First-principles data

Task: estimate the PET-OMat-S (machine-learned potential) result for Ge2BiSbTe6 [Cm].
Answer: isotropic aggregate V_S 1.594 km s⁻¹ and Debye temperature (elastic) 166.5 K

Q: What does PET-OMAD-S (machine-learned potential) give for Ba2Sr2Pd2Au [R3m]?
A: The isotropic aggregate V_S is 1.427 km s⁻¹ and the Debye temperature (elastic) is 151.6 K.

Task: estimate the PET-OMat-S (machine-learned potential) result for CuRhCo12Pd2 [Imm2].
Answer: isotropic aggregate V_S 2.818 km s⁻¹ and Debye temperature (elastic) 411.9 K

Q: What does PET-OMat-S (machine-learned potential) give for TiMoCo6Al4 [I4/mmm]?
A: The isotropic aggregate V_S is 3.673 km s⁻¹ and the Debye temperature (elastic) is 531.1 K.

Q: What does DFT (PBEsol) give for Ga2Ti2O7 [P21/c]?
A: The isotropic aggregate V_S is 2.372 km s⁻¹ and the Debye temperature (elastic) is 342.9 K.

Q: What does r2SCAN meta-GGA give for Cd4SeSTe2 [I-4]?
A: The isotropic aggregate V_S is 1.664 km s⁻¹ and the Debye temperature (elastic) is 177.6 K.

Q: What does PET-OMat-S (machine-learned potential) give for Ba4Cu4Co2O4SeS3 [Amm2] (remark: doubtful: it relaxed to a cell whose proportions differ from the given one's by over 8%)?
A: The isotropic aggregate V_S is 2.518 km s⁻¹ and the Debye temperature (elastic) is 318.6 K.

Task: estimate the SevenNet-l3i5 (machine-learned potential) result for TaV3Mo2Os2 [Pn-3m].
Answer: isotropic aggregate V_S 2.045 km s⁻¹ and Debye temperature (elastic) 280.9 K

Task: estimate the PET-OMat-S (machine-learned potential) result for Ni3PtAg2Cu2Al8 [Fmm2].
Answer: isotropic aggregate V_S 2.398 km s⁻¹ and Debye temperature (elastic) 331.9 K

Task: estimate the MEAM (force field) result for MnFe2Co3Ni4 [Pmm2].
Answer: isotropic aggregate V_S 3.022 km s⁻¹ and Debye temperature (elastic) 448.8 K

Task: estimate the r2SCAN meta-GGA result for KTlHgSnTe4 [I222].
Answer: isotropic aggregate V_S 1.340 km s⁻¹ and Debye temperature (elastic) 136.4 K

Task: estimate the r2SCAN meta-GGA result for VCo4Ga3 [I4/mmm].
Answer: isotropic aggregate V_S 3.337 km s⁻¹ and Debye temperature (elastic) 488.5 K

Task: estimate the r2SCAN meta-GGA result for CaTi2InGa3 [Fmm2].
Answer: isotropic aggregate V_S 2.922 km s⁻¹ and Debye temperature (elastic) 363.2 K

Q: What does r2SCAN meta-GGA give for Hf2Zr2SiC2 [Cmcm]?
A: The isotropic aggregate V_S is 3.485 km s⁻¹ and the Debye temperature (elastic) is 458.8 K.

Task: estimate the PET-MAD-S 1.6 (machine-learned potential) result for ScIn3Cr2O12 [Amm2].
Answer: isotropic aggregate V_S 3.118 km s⁻¹ and Debye temperature (elastic) 454.8 K

Task: estimate the r2SCAN meta-GGA result for Mg3LuSc2N3O3 [C2/m].
Answer: isotropic aggregate V_S 5.125 km s⁻¹ and Debye temperature (elastic) 756.5 K

Q: What does EAM (force field) give for Ti6MoWFe4 [I4/mmm]?
A: The isotropic aggregate V_S is 2.974 km s⁻¹ and the Debye temperature (elastic) is 402.3 K.

Q: What does PET-OMat-S (machine-learned potential) give for MnCo2Pd3Ni9 [Cm]?
A: The isotropic aggregate V_S is 2.891 km s⁻¹ and the Debye temperature (elastic) is 420.8 K.

Q: What does MACE-MPA-0 (machine-learned potential) give for Sc8SnBi3 [I4mm]?
A: The isotropic aggregate V_S is 2.187 km s⁻¹ and the Debye temperature (elastic) is 249.6 K.

Q: What does r2SCAN meta-GGA give for Cs3K3TeS2Se3 [R3]?
A: The isotropic aggregate V_S is 1.479 km s⁻¹ and the Debye temperature (elastic) is 143.1 K.

Q: What does PET-OMat-S (machine-learned potential) give for FeCoPt5Ni3 [Cm]?
A: The isotropic aggregate V_S is 2.505 km s⁻¹ and the Debye temperature (elastic) is 350.1 K.

Q: What does PET-MAD-S 1.6 (machine-learned potential) give for BaSr3Sn2Te6 [P1]?
A: The isotropic aggregate V_S is 1.937 km s⁻¹ and the Debye temperature (elastic) is 191.5 K.

Q: What does MACE-MPA-0 (machine-learned potential) give for Ba2SiSe3S [P21]?
A: The isotropic aggregate V_S is 1.732 km s⁻¹ and the Debye temperature (elastic) is 183.4 K.

Q: What does DFT (PBEsol) give for W3Ta2MoAl2 [Pm]?
A: The isotropic aggregate V_S is 3.019 km s⁻¹ and the Debye temperature (elastic) is 399.3 K.

Task: estimate the DFT (PBEsol) result for Ru3WNi2Cu2Al8 [Fmmm].
Answer: isotropic aggregate V_S 2.903 km s⁻¹ and Debye temperature (elastic) 411.8 K

Q: What does r2SCAN meta-GGA give for EuCo2Si2 [I4/mmm]?
A: The isotropic aggregate V_S is 3.533 km s⁻¹ and the Debye temperature (elastic) is 467.7 K.
When EuCo2Si2 (I4/mmm) is measured, the Debye temperature is 332 K (single crystal, calorimetric, low-temperature specific heat).

Q: What does MACE-MPA-0 (machine-learned potential) give for Ac4CuAg3O4SeS3 [Cm]?
A: The isotropic aggregate V_S is 1.942 km s⁻¹ and the Debye temperature (elastic) is 236.8 K.

Task: estimate the PET-OMat-S (machine-learned potential) result for La2AgAuGa4 [Amm2].
Answer: isotropic aggregate V_S 2.147 km s⁻¹ and Debye temperature (elastic) 255.3 K

Q: What does r2SCAN meta-GGA give for LuSc5IrO12 [P1]?
A: The isotropic aggregate V_S is 3.635 km s⁻¹ and the Debye temperature (elastic) is 534.9 K.

Task: estimate the EAM (force field) result for Co4Ni3Pt2Cu [Cm].
Answer: isotropic aggregate V_S 2.245 km s⁻¹ and Debye temperature (elastic) 333.0 K

Q: What does EAM (force field) give for Fe3Ni3Pd2 [Cmmm]?
A: The isotropic aggregate V_S is 2.279 km s⁻¹ and the Debye temperature (elastic) is 330.1 K.

Q: What does PET-MAD-S 1.6 (machine-learned potential) give for Be2SnSiSbAs3 [P1]?
A: The isotropic aggregate V_S is 3.036 km s⁻¹ and the Debye temperature (elastic) is 357.6 K.